Nowotny–Juza LiZnN: calculated and measured properties

Formation energy: measured: -137 kJ/mol, or -0.475 eV/atom (formation enthalpy, powder, high-temperature oxide melt drop solution calorimetry) | calculated: WC -0.31 eV/atom; DFT (r2SCAN) -0.389 eV/atom; PET-MAD-S 1.6 (machine-learned potential) -0.427 eV/atom; r²SCAN+D3 -0.446 eV/atom; BEEF-vdW -0.243 eV/atom; r²SCAN+D3(BJ) -0.422 eV/atom; DFT (PBEsol) -0.355 eV/atom; LAK -0.348 eV/atom; PET-OMat-S (machine-learned potential) -0.324 eV/atom; DFT (LDA) -0.525 eV/atom; PET-OMAD-S (machine-learned potential) -0.357 eV/atom; MS2 -0.26 eV/atom; DFT (PBE) -0.262 eV/atom; hybrid DFT (HSE06) -0.301 eV/atom
Lattice constant a: measured: 4.877 Å (C1_b, ordered) | calculated: hybrid DFT (HSE06) 4.867 Å; HSE06+D3 4.791 Å; DFT (r2SCAN) 4.867 Å; rev-vdW-DF2 4.892 Å; HSEsol 4.822 Å; rVV10 4.949 Å; PBE0 4.866 Å; r²SCAN+rVV10 4.85 Å; vdW-DF3-opt2 4.881 Å; DFT (PBEsol) 4.859 Å; SCAN 4.856 Å; DFT (PBE) 4.926 Å; r²SCANh 4.853 Å; DFT (LDA) 4.795 Å
Density: measured: 4.61 g/cm³ (antifluorite type) | calculated: DFT (PBE) 4.797 g/cm³; DFT (LDA) 5.199 g/cm³; hybrid DFT (HSE06) 4.97 g/cm³; DFT (r2SCAN) 4.98 g/cm³; r²SCANh 5.02 g/cm³; DFT (PBEsol) 4.997 g/cm³; rev-vdW-DF2 4.9 g/cm³; r²SCAN+rVV10 5.03 g/cm³